Q: What does AMSET (on r²SCAN's bands) give for AgAlBr4 (space group P-42c)?
A: The electron mobility (μ_e) in the PD is 13.0 cm2/V·s and the mobility μ_p of holes in the photodiode material is 1.3 cm2/V·s.

Q: What does phonons alone in PBEsol, with the spins held in order, at 300 K give for Fe3Sn4 (space group C2/m)?
A: The mean free path of conduction electrons at 300 K limited by lattice vibrations alone is 3.3 nm and the electron-phonon resistivity ρ_e-ph at T = 300 K is 68.56 μΩ·cm.

Task: estimate the r²SCAN+rVV10 result for Ga2AlSb3 (space group I-4m2).
Answer: net magnetization 0.0 Bohr magnetons per atom

Q: What does r²SCAN give for Ag2CdSnSeS3 (space group Cm)?
A: The λ (r2SCAN, 0.1 holes/atom) is 0.35, the logarithmic average phonon frequency ω_log at 0.1 holes per atom in r2SCAN is 8.1 meV, the anisotropic T_c at a doping of 0.1 holes per atom (r2SCAN) is 0.2 K and the r2SCAN superconducting transition temperature at a doping of 0.1 holes per atom is 0.1 K.

Q: What does r²SCAN, of the electrons alone, at long wavelengths give for Cs2Ba(TeO3)2 (space group R-3m)?
A: The Δn is 0.111 and the real part of the refractive index is 1.737.

Q: What does r²SCAN, for the best-conducting or the mean polarisation give for HoRh6Ge4 (space group P-6m2) (remark: above a zero of ε1 at 0.60 eV that is too damped to count)?
A: The lowest plasmon energy for the electric field along the most conductive direction or averaged over directions is 20.01 eV.

Task: estimate the r²SCAN result for Sc2Pd3Ga (space group P-3m1).
Answer: average volume per atom 17 Å³ per atom

Q: What does r²SCANh give for NiTe2O5 (space group Pnma)?
A: The maximum atomic magnetic moment μ_max is 1.70 μ_B, the net magnetization is 0.00 T and the energetic preference for ferromagnetism over the lowest-lying alternative ordering is -4 meV per magnetic atom.

Q: What does Boltzmann equation in PET-MAD, on a structure that the potential relaxed and DFT didn't, with Mg's mass set to 65.4 give for SrMg2O3 (space group Immm) (temperature: 300, mass of: Mg, mass: 65.4)?
A: The wave-like tunneling fraction of κ_L at 300 K from the Boltzmann transport equation with a machine learning potential and one element's atomic mass altered is 3.77 %, the four-phonon scattering fraction for heat-carrying phonons at 300 K (BTE, MLIP, one element's mass changed) is 9.3 %, the phonon MFP at 50% κ_L accumulation at 300 K from the MLIP-based BTE with the atomic mass of one element modified is 20.1 nm, the κ_L along a at 300 K (MLIP + BTE, one element's mass changed) is 7.90 W/(m·K), the κ_L along b at 300 K (BTE, MLIP, one element's mass modified) is 9.80 W/(m·K) and the c-axis lattice thermal conductivity κ_l at T = 300 K from Boltzmann transport with a machine-learning force field (MLFF) and a modified mass for one atomic species is 6.74 W/(m·K).

Q: What does DD-RSH-CAM with spin-orbit coupling give for CuCd2GaTe4 (space group I-4)?
A: The computed band gap is 1.4 eV.

Q: What does Boltzmann equation in r²SCAN give for AuTa3O8 (space group Ibam)?
A: The wave-like tunneling fraction of the lattice thermal conductivity at 300 K from the Boltzmann transport equation with r2SCAN is 40.45 %, the r2SCAN anisotropy ratio (max/min) of the lattice thermal conductivity κ_L at 300 K is 1.46, the lowest directional κ_L at 300 K (r2SCAN) is 1.83 W/(m·K), the mean phonon Γ/ω (r2SCAN, 300 K) is 5.4 % and the directionally averaged lattice thermal conductivity κ_L at 300 K from the r2SCAN phonon BTE is 2.24 W/(m·K).

Task: estimate the HSE result for perovskite ZnGeO3 (space group Pnma).
Answer: computed band gap 4.1 eV

Q: What does Boltzmann equation in the hybrid HSE06 give for B20 RuGe (space group P213)?
A: The off-diagonal fraction κ_OD/κ_L at 300 K from phonon Boltzmann transport at the HSE06 level is 1.30 %, the highest-to-lowest directional ratio of lattice thermal conductivity κ_l at 300 K obtained by solving the BTE with HSE06 is 1.00, the lattice contribution to the thermal conductivity at 300 K, minimized over direction (Boltzmann equation, HSE06 hybrid functional) is 11.69 W/(m·K), the mean relative phonon linewidth at 300 K (BTE, HSE06) is 0.53 % and the HSE06 lattice thermal conductivity κ_lat at 300 K, averaged over x, y and z is 11.69 W/(m·K).

Task: estimate the GGA-PBEsol result for ScTi2N3 (space group I4/mmm).
Answer: electrical resistivity due to phonon scattering at 300 K along the least resistive direction 20.56 μΩ·cm, ρ_max/ρ_min over crystal directions 1.11, ρ_ph(77 K) from Ziman's resistivity formula 1.67 μΩ·cm, temperature coefficient of the phonon-limited resistivity at 300 K 0.441 % per K, τ_Drude(300 K) 6.2 fs and ħω_p (PBEsol) 5.98 eV

Q: What does r²SCAN give for Be2SnSiP4 (space group I-4)?
A: The percentage of the positive CTE contribution offset by negative-Grüneisen modes at 300 K (r2SCAN) is 4 %, the r2SCAN full-QHA average linear CTE at 300 K is 5.0 ppm/K, the r2SCAN linear thermal expansion coefficient (LTEC) along the direction of maximum expansion at 300 K is 5.3 ppm/K, the minimum eigenvalue of the thermal expansion tensor at T = 300 K calculated with r2SCAN is 4.8 ppm/K and the lowest axial thermal expansivity at 300 K from DFT with the r2SCAN functional is 4.8 ppm/K.

Q: What does perturbation theory (r²SCAN+U) give for Hg2WO4 (space group C2/c)?
A: The high-frequency dielectric constant ε_∞ used in the AMSET calculation is 5.6.

Task: estimate the rev-vdW-DF2 result for Ta5S2 (space group I4/mmm).
Answer: formation energy from the elements -0.6 eV/atom

Task: estimate the r²SCAN+rVV10 result for the (311) surface of In5Se8 (space group F-43m).
Answer: surface energy 0.3 J/m^2

Q: What does r²SCAN give for L12 Mn3Ir (space group Pm-3m)?
A: The maximum atomic magnetic moment μ_max is 3.74 μ_B, the net magnetization is 0.78 T, the spin polarization ratio at the Fermi energy (absolute value) is 37 % and the energetic preference for ferromagnetism over the lowest-lying alternative ordering is -399 meV per magnetic atom.
In the lab, Mn3Ir (Pm-3m) shows an ordered moment of 2.6 μB (L12 (AuCu3 type), for Mn).

Q: What does r²SCAN+rVV10 give for the (10-2) surface of GeSb3Te6 (space group P2_1/m)?
A: The surface energy is 0.2 J/m^2.

Task: estimate the HSE result for rock-salt CaTe.
Answer: computed band gap 2.3 eV
In the lab, CaTe (Fm-3m) shows an optical gap of 4.1 eV.

Task: estimate the HSE result for La2Ti2O7 (space group Cmc2_1).
Answer: computed minimum direct band gap 4.55 eV
In experiments on La2Ti2O7 (monoclinic perovskite, P21), the band gap is 3.8 eV.

Q: What does HSE06, on the structure from r²SCAN+U give for Li5Mn6O12 (space group P1)?
A: The HSE06 electronic dielectric constant is 4.45.

Task: estimate the r²SCAN result for moganite (SiO2) (space group C2/c).
Answer: B_0 26 GPa
Experimentally, SiO2 (amorphous, fused quartz) has a bulk modulus of 36.5 GPa.